DFT results

With r2SCAN+U, we obtain for CrSiF6 (P-1) a D_calc of 3.43 g/cm3 and a decomposition energy (negative if stable) of -19 meV atom⁻¹.
Calculations on rock-salt YN (no spin) with r2SCAN yield an E_form of -1.96 eV/atom. Experiment gives YN (fcc, Fm-3m) a formation enthalpy of -71.5 kcal/mol (298 K).
Calculations on a (210) slab of Tc₂MoTi (Fm3̄m, #225) with r2SCAN+rVV10 yield a vacuum work function of 4.23 eV.
With r2SCAN+D4, we obtain for Y₄N₃ (R3̄m, #166) an E_exfol of 142.7 meV/Å² and an exfoliation energy without dispersion correction of 131.34 meV/Å².
With r2SCAN, we obtain for In₃Sr₅ (I4/mcm, #140) an E_form of -0.45 eV/atom.
Calculations on Ni₄DyAs₂ (P4₂/mnm, #136) with RPBE yield an adsorption energy of atomic hydrogen at the GGA-RPBE level of -0.57 eV.
Calculations on Sr₂SiS₄ (P2₁/m, #11) (atoms: as cut) with DD-RSH-CAM yield a calculated DD-RSH-CAM band gap of 4.79 eV. When it is measured, the band gap is 4.35 eV (monoclinic P21/m, powder, diffuse reflectance).
Calculations on AgAu3S2 (R-3m) with r2SCAN yield a D_calc of 8.76 g/cm3, a decomposition energy (negative if stable) of 9 meV atom⁻¹ and a cohesion energy of 3.30 eV/atom.
With r2SCAN, we obtain for Al₂CuAgO₄ (P6̄m2, #187) (remark: no self-trapped carrier was found) a self-trapping energy for holes of 0.00 eV.
Calculations on CuPdCa₃ (R3, #146) with r2SCAN yield an E_form of -0.35 eV/atom.
Calculations on LaCu2Ge2 (I4/mmm) with r2SCAN yield an E_form of -0.60 eV/atom.
Calculations on a (011̄5) slab of Ta₂ZrC₂ (R3̄m, #166) with the study of adsorption in HSE06 (starting from r2SCAN's structures) yield a HSE06 adsorption energy of O of -2.762 eV.
With r2SCAN, we obtain for the (100) surface of Cs2ZrAs2 (Ibam) a surface formation energy of 0.23 J/m^2.
Calculations on Nb₁₄Ba₄O₂₃ (Cmmm, #65) with r2SCAN yield a D_calc of 6.83 g/cm3, a decomposition energy (negative if stable) of -2 meV atom⁻¹, a cohesion energy of 6.74 eV/atom and an electronic DOS g(EF) of 0.24 per eV per atom.
Calculations on AlIn₂AgAs₂Te₂ (P4̄m2, #115) with G0W0 from r2SCAN (with r2SCAN's spin-orbit coupling added) yield a calculated smallest direct gap from G0W0 with spin-orbit coupling of 0.75 eV and a calculated direct QP gap minus fundamental QP gap (G_0W_0, SOC included) of 0.00 eV.
Calculations on a neutral missing oxygen atom in Al₁₄Mg₃O₂₄ (Cm, #8) with HSE06 yield a ΔM_tot per vacancy of 0.00 Bohr magnetons.